DFT results

An ultrathin sheet of GeTe (biaxially strained in plane by +3%) was studied in HSE06@PBE, where its theoretical smallest valence-to-conduction band gap at the same k-point equals 1.224 eV. Within vdW-DF, cubic SrZrO3 (space group Pm-3m) is found to have a V/N of 15.0 Å³ per atom. When SrZrO3 (Pnma) is measured, the volume is 13.79 Å³/atom (diffraction). Within DFT-PBE, ZrSiC2 (space group Cm) is found to have a theoretical smallest valence-to-conduction band gap at the same k-point of 0.345 eV. A sheet of ScSbSe2Te (+0.5% biaxial strain in its plane) was studied in DFT (LDA) (remark: doubtful), where its CBM depth below vacuum equals 4.25 eV. Within MACE-MPA-0 (machine-learned potential), beta-quartz SiO2 ((10-10) plane strained biaxially by -3%) is found to have a V/N of 13.6 Å³ per atom. When unstrained SiO2 (P6222) is measured, the volume is 13.23 Å³/atom (diffraction). Within r2SCAN+D3(BJ), w-BN (space group P6_3mc) is found to have a V/N of 5.9 Å³ per atom. When BN (F-43m) is measured, the volume is 5.91 Å³/atom (diffraction). MnFe2Cu2In (space group Cmc21) was studied in DFT-PBE, where its magnetic moment equals 1.38 μB/atom. Li4NH (space group I41/a) (+1% biaxial strain in the (100) plane) was studied in revPBE+D3(BJ), where its electron band mass equals 0.61 m₀. Within DFT-PBEsol, VW2Ge3Si3 (space group I4mm) is found to have an E_form of -0.27 eV per atom. CuYS2 (space group Pnma) was studied in PBE+D3(BJ), where its theoretical energy gap equals 1.05 eV. HgGeN2 (space group P-6m2) (on the lattice of HgSiN2) was studied in vdW-DF (remark: doubtful), where its DOS at EF equals 0.418 states/eV per atom. Ir2GaSn (space group P-6m2) was studied in DFT (r2SCAN), where its average Fermi velocity equals 5.755 10⁵ m/s. Within GFN1-xTB (tight binding), Nb2Mo2Se7Te (space group P3m1) is found to have a theoretical energy gap of 0.00 eV. Within CHGNet 0.3.0 (machine-learned potential), an ultrathin sheet of WSSe (biaxially strained in plane by -0.8%) (remark: without LO-TO splitting) is found to have a highest-frequency Γ mode without LO–TO splitting of 389 cm⁻¹. CoAl3 (space group Pm-3m) (uniaxial strain ε = -3% along [111]) was studied in DFT (r2SCAN), where its average DOS within approximately ±0.2 eV of the Fermi level equals 0.325 states/eV per atom, its E_strained − E_unstrained equals 8.478 meV atom⁻¹ and its uniaxial normal stress (compression negative) equals -7.264 GPa. Within PBE+D3, Ga7AlSb8 (space group P-4m2) (remark: doubtful: the gap is so narrow that the bands may be inverted) is found to have an electron band mass of 0.02 m₀. Within DFT-PBE, HfNbFe4 (space group F-43m) is found to have a magnetic moment of 0.97 μB/atom. Within DFT-PBE, K2La2Sn3O10 (space group I4/mmm) is found to have a crystallographic density Dx of 5.631 g cm⁻³, an average distance from each atom to its closest neighbor of 2.168 Å, a lattice parameter along the a axis of 4.066 Å, a length of lattice vector c of 31.12 Å and an average Sn-site bond length (first coordination sphere) of 2.014 Å. CdAs2O6 (space group P-31m) (under biaxial strain of +1.5% in the (0001) plane, other dimensions fixed) was studied in DFT-PBEsol, where its E_strained − E_unstrained equals 6.412 meV atom⁻¹ and its average in-plane stress (tensile positive) equals 6.474 GPa. Na2InScO4 (space group P-3m1) was studied in MACE-MPA-0 (machine-learned potential), where its V/N equals 15.2 Å³ per atom. Within SevenNet-0+D3(BJ) (machine-learned potential), MoSSe (space group P-6m2) is found to have a lowest optical-branch frequency at the BZ center (negative for an imaginary mode) of 20.20 cm⁻¹. PbSi6C7 (space group R3m) ((0001) plane strained biaxially by -1%) was studied in GFN1-xTB (tight binding), where its theoretical energy gap equals 1.22 eV. SrI2 (space group Fm-3m) ((001) plane strained biaxially by +1.5%) was studied in PBE+D3(BJ), where its hole eff. mass (directional harmonic avg.) equals 0.594 m₀, its E_strained − E_unstrained equals 3.254 meV atom⁻¹ and its average in-plane stress (tensile positive) equals 0.837 GPa. Within DFT-PBEsol, MgSnN2 (space group I-42d) is found to have a crystallographic density Dx of 5.091 g cm⁻³, an average distance from each atom to its closest neighbor of 2.080 Å, a lattice parameter along the a axis of 4.832 Å, a length of lattice vector c of 9.556 Å and an average of the 4 shortest interatomic distances from the Sn site of 2.075 Å.